DFT results

formula & symmetry & case & theory & remark & result & experiment \\
\hline
CoPtFeMn & P4mm & - & DFT (PBE) & - & atomic volume 13.2 Å^3/atom & - \\
AlBN2 & R3m & - & DFT (PBE) & without LO-TO splitting & maximum zone-center phonon frequency (no LO-TO splitting) 1006 cm⁻¹ & - \\
Bi4Y2Mg3 & P-43m & - & mBJ & - & directional harmonic mean hole mass ⟨1/mh*⟩⁻¹ 0.395 m_0 & - \\
Ta2PdS4Se2 & - & nanosheet, +0.5% biaxial strain in its plane & DFT (PBE) & - & work function Φ 5.50 eV & - \\
rubidium dichromate & C2/c & -1.5% uniaxial strain along [010] & DFT-LDA & - & atomic volume 15.9 Å^3/atom & unstrained Rb2Cr2O7 (C2/c): volume = 17.69 Å³/atom (diffraction) \\
Pb2ZrTiO6 & P4mm & - & LDA+U & - & calculated smallest direct gap 2.803 eV & - \\
CoMnSb2As2 & Pm & at 8 GPa & r2SCAN meta-GGA & - & calculated band gap 0.00 eV & - \\
HfTiSi2 & Pmc21 & +0.75% biaxial strain in the (001) plane & DFT (PBE) & - & atomic volume 16.3 Å^3/atom & - \\
NiMgO2 & C2/m & - & MACE-MPA-0 (machine-learned potential) & not the ground state & atomic volume 9.7 Å^3/atom & - \\
GeSnO4 & P-3m1 & at 2 GPa & DFT (PBE) & - & atomic volume 24.5 Å^3/atom & - \\
BaSrZr2O6 & P4/mmm & -1.6% biaxial strain in the (110) plane & MACE-MPA-0+D3(BJ) (machine-learned potential) & - & atomic volume 14.6 Å^3/atom & - \\
GeScSb3Te7 & P3m1 & - & WC & - & calculated smallest direct gap 0.427 eV & - \\
akimotoite (magnesium metasilicate) & - & -1.5% biaxial strain in the (0001) plane & DFT (PBEsol) & - & frequency of the lowest Γ-point optical mode (negative values denote imaginary frequencies) 289.1 cm⁻¹ & - \\
WSSe & P-6m2 & - & DFT-LDA & - & calculated smallest direct gap 0.988 eV & WSSe (alloy, P63/mmc): optical gap = 1.77 eV (1 layer, micro-photoluminescence peak) \\
WNbS3Se & P3m1 & -2% biaxial strain in the (0001) plane & PBE+D3(BJ) & - & a-axis lattice constant 3.185 Å; lattice constant c 12.28 Å; theoretical density 6.960 g/cm^3; nearest-neighbor distance averaged over all atoms 2.443 Å; d_min(S–first shell) 2.413 Å; maximum first-shell S–neighbour separation r_max 2.427 Å & - \\
titanium orthosilicate & P-421m & - & SevenNet-0 (machine-learned potential) & - & isotropic shear modulus μ (Hill approximation) 133.0 GPa; aggregate Young's modulus Y (VRH) 337.7 GPa; elastic tensor component C11 317.1 GPa; elastic tensor component C12 173.6 GPa; elastic tensor component C13 180.5 GPa; elastic tensor component C33 560.5 GPa & - \\
Ga2Y & P6/mmm & - & DFT-LDA & - & density of states at the Fermi level 0.416 states/eV per atom; mean Fermi velocity ⟨vF⟩ 6.309 10⁵ m/s & - \\
3C-SiC & F-43m & +1.5% biaxial strain in the (001) plane, other dimensions held & MACE-MPA-0 (machine-learned potential) & without LO-TO splitting & maximum zone-center phonon frequency (no LO-TO splitting) 721 cm⁻¹ & unstrained SiC (3C (zinc blende), F-43m): highest zone-centre phonon = 797.5 cm⁻¹ (292 K, FTIR reflectance) \\
WAlGaO6 & P-421m & - & DFT (PBE) & - & average electron effective mass 0.74 m_0 & - \\
HgY & Pm-3m & - & r2SCAN meta-GGA & - & average DOS within approximately ±0.2 eV of the Fermi level 0.737 states/eV per atom; mean Fermi velocity ⟨vF⟩ 4.980 10⁵ m/s & - \\
Nb2LiCsO6 & P4/mmm & - & DFT (PBEsol) & - & average electron effective mass 0.38 m_0 & - \\
InGa2N3 & I-4m2 & -2% biaxial strain in the (001) plane & CHGNet 0.3.0 (machine-learned potential) & - & frequency of the lowest Γ-point optical mode (negative values denote imaginary frequencies) 104.2 cm⁻¹ & - \\
ZrWN & P3m1 & - & DFT (PBE) & - & compression modulus 231 GPa & - \\
Sb3AlAs4 & Pmm2 & - & DFT (PBE) & - & E_f -0.01 eV/atom & - \\